formula, symmetry, system, method, volume [Å³ per atom], measured
ordered GaAs0.6Sb0.4, Cm, -2.25% biaxial strain in the (001) plane, PET-OMAD-S (machine-learned potential), 24.2, -
MnNbP2, P-3m1, -, PET-OMat-S (machine-learned potential), 14.7, -
Sr2HfZrN4, C2/m, +1.5% uniaxial strain along [100], PBEsol, 14.3, -
Si2CGe, Pmn21, -2.25% biaxial strain in the (001) plane, GFN1-xTB (tight binding), 15.8, -
ordered Mg0.5Zn0.5, P-6m2, -0.75% biaxial strain in the (0001) plane, LDA, 16.8, -
CsCl-type NiAl, -, -, CHGNet 0.3.0 (machine-learned potential), 12.0, volume = 11.96 Å³/atom (diffraction)
Y3Sc2In3N8, Cm, +3% biaxial strain in the (010) plane, PBEsol, 13.5, -
InYAl2N4, P-42m, +1.5% biaxial strain in the (110) plane, PBE, 13.9, -
TiNbGe2Si2, C2, -0.8% biaxial strain in the (100) plane, PET-MAD-S 1.6 (machine-learned potential), 14.9, -
Mn2CoFeGe2, P-6m2, -, PBEsol, 11.8, -
Li2RhScO4, P-3m1, at 5 GPa, PBEsol, 11.6, -
ordered Rb0.5Li0.5BiO2, C2, -, PBE, 20.9, -